DFT results

We ran PET-OMat-S (machine-learned potential) on Ni3Fe2Mn in Pmmm ((100) plane strained biaxially by -1.5%) and found that its atomic volume is 11 A^3/atom.
We ran DFT (PBE) on Al2Fe3B in P4_332 and found that its atomic volume is 11 A^3/atom.
We ran DFT (PBEsol) on InAu in R-3m and found that its atomic volume is 22 A^3/atom.
We ran GFN1-xTB (tight binding) on MoW3S8 in P-6m2 (remark: doubtful: it relaxed to a cell whose proportions differ from the given one's by over 8%) and found that its atomic volume is 17 A^3/atom.
When rocksalt stannous sulfide is calculated with DFT (PBEsol), the atomic volume is 24 A^3/atom. Experiment gives it a volume of 24.39 Å³/atom (diffraction).
We ran PET-OMat-S (machine-learned potential) on AlInPSb in Pmm2 and found that its atomic volume is 28 A^3/atom.
When Sn2Ge2SSe3 in R-3m ((0001) plane strained biaxially by +2.4%) is calculated with DFT-LDA, the atomic volume is 23 A^3/atom.
When Ru7Co in Amm2 (+1% uniaxial strain along [001]) is calculated with DFT (PBEsol), the atomic volume is 13 A^3/atom.
When MnZn2O3 in Immm is calculated with PBE+U, the atomic volume is 11 A^3/atom.
We ran PET-OMat-S+D3(BJ) (machine-learned potential) on NbTaP2 in Pc ((001) plane strained biaxially by +2%) and found that its atomic volume is 16 A^3/atom.
When CuCrO2 in C2/m is calculated with DFT (PBEsol), the atomic volume is 11 A^3/atom. Experimentally, CuCrO2 (R-3m) has a volume of 10.91 Å³/atom (diffraction).
When In2NAs in R3m is calculated with PET-OMat-S (machine-learned potential), the atomic volume is 22 A^3/atom.